First-principles data

With r2SCAN+U, we obtain for BaCo<sub>2</sub>O<sub>4</sub> (space group Imm2) a maximum atomic magnetic moment μ<sub>max</sub> of 2.72 Bohr magnetons, a magnetic polarization J of 0.00 T and a ferromagnetic stabilization energy relative to the lowest competing magnetic order of -233 meV per magnetic atom.
Calculations on GaMn<sub>2</sub>Pd<sub>4</sub>Sb (space group R-3m) with DFT-r2SCAN yield a maximum atomic magnetic moment μ<sub>max</sub> of 4.13 Bohr magnetons, a magnetic polarization J of 0.83 T, an absolute value of the spin polarization at E<sub>F</sub> of 20 % and a ferromagnetic stabilization energy relative to the lowest competing magnetic order of 34 meV per magnetic atom.
With DFT-PBE, we obtain for FeRu<sub>2</sub>Sn (space group Fm-3m) a maximum atomic magnetic moment μ<sub>max</sub> of 3.15 Bohr magnetons, a magnetic polarization J of 0.80 T, an absolute value of the spin polarization at E<sub>F</sub> of 69 % and a ferromagnetic stabilization energy relative to the lowest competing magnetic order of 80 meV per magnetic atom. When FeRu2Sn (Fm-3m) is measured, the ordered moment is 3.16 μB (for Fe, 15 K, neutron powder diffraction) and the saturation moment per atom is 0.825 μB (Heusler, 77 K, in a field of 7 kOe).
Calculations on GdNi<sub>3</sub> (space group R-3m) with DFT-r2SCAN yield a maximum atomic magnetic moment μ<sub>max</sub> of 7.14 Bohr magnetons, a magnetic polarization J of 1.34 T and an absolute value of the spin polarization at E<sub>F</sub> of 37 %. As measured, it has a saturation moment per atom of 1.655 μB (polycrystal, 2 K, SQUID hysteresis loops).